Simulation summary

Q: What does r2SCAN give for BaRh2B2 (barium rhodium boride) (#139)?
A: The calculated band gap is 0.00 eV.

Q: What does r²SCAN+rVV10 give for NaScTiO4 (Pmc21)?
A: The mean electron mass is 2.50 m_e.

Task: estimate the r2SCAN result for HfPd5Ge (hafnium palladium germanide) (#123).
Answer: shear modulus 68 GPa and Young's modulus 180 GPa

Q: What does r2SCAN give for Sc3Sb2S (#71)?
A: The elongation of the equilibrium shape is 1.01, the flatness of the equilibrium shape is 1.017, the share of the equilibrium shape on its main form of face is 67 %, the mean surface energy of the equilibrium shape is 0.52 J/m², the formation energy of a 5 nm particle is -1.281 eV per atom and the sphericity of the equilibrium shape is 0.81.

Task: estimate the r2SCAN result for a (010)-oriented intermetallic Mg5Pd6Bi surface (#65).
Answer: adsorption energy of whole H2S in r2SCAN -0.35 eV

Task: estimate the r²SCAN+U result for LaNiB3O7 (Cmme).
Answer: energy of formation -2.79 eV/atom

Task: estimate the r2SCAN result for Nd3Ru2B2N3 (#139).
Answer: bulk modulus 183 GPa

Q: What does r2SCAN give for intermetallic La2Ni (#12)?
A: The density is 6.60 g/cm³, the energy above competing phases is 17 meV/atom, the cohesive energy is 4.37 eV/atom and the states at Fermi level is 0.91 per eV per atom.

Task: estimate the r²SCAN+rVV10 result for a (211)-oriented columbium surface (#223).
Answer: work function 4.02 eV
Experimentally, Nb (Im-3m) has a work function of 4.45 eV ((211) face).

Q: What does r2SCAN give for Mg as a dilute alloying solute in HfTi2N4 (hafnium titanium nitride) (#63)?
A: The heat of solution of Mg is 0.18 eV, the heat of solution of Mg at saturation is 2.53 eV and the change of volume by one atom of Mg is 2.5 Å³.

Q: What does r2SCAN give for the neutral N vacancy (VN) in NaMn2N3 (sodium manganese nitride) (#36)?
A: The change of the net moment by a vacancy is 0.93 μB.

Q: What does HSE06 give for Ag3SbSe4 (Pmn21)?
A: The calculated least direct gap is 0.68 eV, the calculated band gap with spin-orbit coupling is 0.62 eV, the density is 5.64 g/cm³ and the energy above competing phases is -11 meV/atom.

Task: estimate the r2SCAN result for a (112)-oriented intermetallic MgPdAl6 surface (#123).
Answer: surface energy 1.04 J/m2

Task: estimate the r2SCAN result for intermetallic MgTi2Al3 (#65).
Answer: energy of formation -0.33 eV/atom

Task: estimate the DD-r²SCANH with spin-orbit coupling result for MgCd2Te3 (magnesium cadmium telluride) (#9).
Answer: calculated band gap 2.32 eV

Task: estimate the r²SCAN+rVV10 result for CaCd3Se4 (calcium cadmium selenide) (#215).
Answer: volume 29.9 Å³/atom

Task: estimate the HSE06 result for zinc-blende beryllium monosulfide.
Answer: calculated least direct gap 6.80 eV

Q: What does HSE06 give for BaAl2GeS6 (P1)?
A: The calculated band gap is 3.88 eV.

Q: What does band alignment in G0W0 (on r²SCAN's bands) give for the (11-20) surface of 24R-SiC (R3m)?
A: The ionisation energy by G0W0 is 7.07 eV and the electron affinity by G0W0 at the most stable face is 4.10 eV.
As measured, SiC (4H, P63mc) has an electron affinity of 3.8 eV (approximate value). As measured, SiC (cubic, F-43m) has an ionisation energy of 7 eV (photoemission threshold).

Q: What does r2SCAN give for Th2Si3 (thorium silicide) (#44)?
A: The bulk modulus is 98 GPa.

Q: What does r2SCAN give for a neutral Se vacancy in K3AsSe4 (Pnma) (Se-rich)?
A: The defect formation energy is 0.70 eV.

Task: estimate the the study of a defect (r²SCAN+rVV10, against HSE06's band edges) result for interstitial H (H_i) in Ag2HgGeTe2Se2 (#5).
Answer: defect's formation energy in mid-gap, under the growth that favours it 1.20 eV

Task: estimate the r²SCAN+rVV10 result for Mo3Se4 (molybdenum selenide) (#176).
Answer: volume 20.4 Å³/atom
As measured, Mo3Se4 (R-3) has a volume of 21.06 Å³/atom (diffraction).

Task: estimate the r2SCAN result for Ni2CrS4 (Imma).
Answer: volume 15.9 Å³/atom

Task: estimate the r²SCAN+rVV10 result for the (211) surface of A15 Nb3Sn (Pm-3n).
Answer: surface energy 2.25 J/m2

Q: What does r²SCAN+D4 give for a (0001) slab of TaSe (tantalum selenide) (#166)?
A: The work function is 4.93 eV.

Q: What does r2SCAN give for intermetallic Ru3AuAl4 (#47)?
A: The energy of formation is -0.72 eV/atom.

Q: What does r2SCAN give for interstitial F (F_i) in Fe6GaB2 (iron gallium boride) (#71)?
A: The binding energy of one added F atom is 0.29 eV, the volume that one added F atom takes up is 13.9 Å³ and the change of the cell's net moment with one F atom added is 1.31 μB.

Q: What does HSE06 give for Ba24SnNb15O64 (R3m)?
A: The calculated band gap is 0.00 eV.

Task: estimate the derived from a search for surface states (r²SCAN) result for γ-orthorhombic elemental boron (remark: may differ on a face or cut of like energy).
Answer: share of the crystal's semilocal gap that the face keeps 41 %

Task: estimate the r²SCAN+rVV10 result for a (001)-oriented lanthanum orthoantimonate surface (#14).
Answer: surface energy 0.87 J/m2

Q: What does r2SCAN give for Ti4NbC4 (titanium niobium carbide) (#12)?
A: The net moment is 0.00 μB/atom.